Computed values

PET-OMat-S (machine-learned potential) predicts that PrAuCd in P63/mmc has a volume of 24.6 Å³/atom.
GGA-PBE gives the tantalum niobium tungsten sulfide Ta2NbWS8 in P-1 (remark: doubtful: it relaxed to a cell whose proportions differ from the given one's by over 8%) a volume of 19.3 Å³/atom.
GGA-PBE predicts that Co2WTeO8 in P2 has a volume of 11.2 Å³/atom.
MACE-MPA-0+D3(BJ) (machine-learned potential) predicts that Sn2GeSiO8 in I-4 (biaxial ε∥ = +1.6%, (110) plane) has a volume of 10.4 Å³/atom.
PET-OMat-S (machine-learned potential) predicts that Ba2SrPbHf4O12 in I4/mmm (-2.4% uniaxial deformation along [100]) has a volume of 14.4 Å³/atom.
GGA-PBE gives ordered Sn0.25Ge0.375Si0.375 in Cm (+0.8% uniaxial deformation along [001]) a volume of 25.4 Å³/atom.
LDA predicts that Li2NbSbO6 in R3 has a volume of 10.7 Å³/atom.
PBE+D3(BJ) predicts that In3GaP4 in P-43m has a volume of 24.2 Å³/atom.
LDA predicts that GeSb2S4 in I-4m2 has a volume of 22.1 Å³/atom.
GGA-PBEsol gives TaWCN in Pmm2 (biaxial ε∥ = +2%, (001) plane) a volume of 10.8 Å³/atom.
As measured, unstrained ZnO (P63mc) has a volume of 11.90 Å³/atom (293 K, diffraction). PET-OMAD-S (machine-learned potential) gives wurtzite ZnO in P6_3mc (biaxial ε∥ = +3%, (11-20) plane) a volume of 12.1 Å³/atom.
MACE-MPA-0 (machine-learned potential) predicts that Ga2AlInAsBi3 in Cm has a volume of 31.9 Å³/atom.
rev-vdW-DF2 gives ordered W0.5Mo0.5O3 in Pmn2_1 (biaxial ε∥ = +2%, (010) plane) a volume of 12.9 Å³/atom.
In the lab, Mg2Sn (Fm-3m) at ambient pressure shows a volume of 25.80 Å³/atom (diffraction). r²SCAN gives antifluorite Mg2Sn in Fm-3m (pressure: 3 GPa) a volume of 24.2 Å³/atom.
GGA-PBE predicts that HfTaCN in P3m1 has a volume of 11.5 Å³/atom.
GGA-PBEsol predicts that the cadmium indium gallium oxide Cd3InGaO6 in R3m (pressure: 10 GPa) has a volume of 13.3 Å³/atom.
PET-OMAD-S (machine-learned potential) gives Ba10N5ClBr4 in R-3m a volume of 28.2 Å³/atom.
r²SCAN predicts that the strontium ruthenium sulfide Sr3Ru2S7 in C2/m (pressure: 1 GPa) has a volume of 21.4 Å³/atom.
GGA-PBE gives InGaPSb in Pm (biaxial ε∥ = +0.75%, (001) plane) a volume of 28.4 Å³/atom.
GGA-PBEsol predicts that L12 ScAl3 has a volume of 16.9 Å³/atom.
Experiment gives Cs2O (R-3m) a volume of 33.10 Å³/atom (diffraction). AM05 gives anti-CdCl2-type Cs2O a volume of 35.7 Å³/atom.
CHGNet 0.3.0+D3(BJ) (machine-learned potential) gives RbNaF2 in R-3m a volume of 17.1 Å³/atom.
In experiments on KNbO3 (P4mm), the volume is 12.98 Å³/atom (diffraction). MACE-MPA-0 (machine-learned potential) gives rhombohedral KNbO3 in R3m (initial space group Cc) a volume of 13.7 Å³/atom.
PET-OMAD-S (machine-learned potential) gives the cobalt hafnium zirconium silicide Co4HfZrSi4 in C2/m (biaxial ε∥ = +1.5%, (100) plane) a volume of 13.3 Å³/atom.